HfPt2SSe5 (Cm, #8), freestanding sheet, 1-layer / PBE+D3(BJ) (remark: doubtful) / ionization potential (IP): 5.39 eV
ordered Sc0.5Al0.5N (11-20) surface (R-3m, #166), film thickness 6.1 Å / DFT-PBE / ionization potential (IP): 3.87 eV
BiSbSe2Te (P2/m, #10), freestanding sheet, layer count 2 / HSE06@PBE / ionization potential (IP): 5.46 eV
Mg2AsCl (R3m), (11-20) surface, 4.4 Å film / SCAN / ionization potential (IP): 5.56 eV
Pt3SSe5 (Cm, #8), freestanding sheet, 1-layer / r²SCAN+rVV10 (remark: doubtful) / ionization potential (IP): 5.95 eV
ordered Ga0.6Al0.4As (100) surface (Imm2, #44), film thickness 6.1 Å / DFT (LDA) / ionization potential (IP): 5.28 eV
gallium monoselenide (GaSe) (C2/m, #12), freestanding sheet, 1-layer / rev-vdW-DF2 / ionization potential (IP): 5.52 eV; vs observed: GaSe (P-6m2): ionisation energy 5.4 eV (ultraviolet photoemission in ultrahigh vacuum)
Ga3PAs2 (100) surface (Imm2, #44), film thickness 7.9 Å / revPBE+D3(BJ) / ionization potential (IP): 5.01 eV
PbS, sheet / HSE06@PBE / ionization potential (IP): 4.79 eV
ordered CdS0.25Se0.25Te0.5 (010) surface (Cm, #8), film thickness 6.6 Å / DFT-PBE / ionization potential (IP): 5.43 eV
Ge3H, freestanding sheet, outermost H replaced by Cl / DFT-r2SCAN / ionization potential (IP): 6.09 eV
2H-tungsten(IV) telluride (P6_3/mmc, #194), freestanding sheet, layer count 2 / r²SCAN+rVV10 / ionization potential (IP): 4.82 eV